Simulation summary

We ran PET-MAD-S 1.6 (machine-learned potential) on PbFCl-type LaSF (under biaxial strain of +3% in the (001) plane) and found that its volume is 20 A^3/atom. Measurements on unstrained LaSF (P4/nmm) find a volume of 18.96 Å³/atom (diffraction).
When AgCu$_2$Sn (P$\bar{6}$m2) is calculated with PET-OMat-S (machine-learned potential), the bulk modulus B is 81 GPa.
When PdCuSnSb (P3m1) is calculated with WC, the density of states N(E) averaged over approximately E$_F$ ± 0.2 eV is 0.365 states/eV per atom and the average v$_F$ is 9.114 10⁵ m/s.
When WTi$_3$ (P4/mmm) is calculated with GGA-PBE, the density of states N(E) averaged over approximately E$_F$ ± 0.2 eV is 1.753 states/eV per atom and the average v$_F$ is 3.028 10⁵ m/s.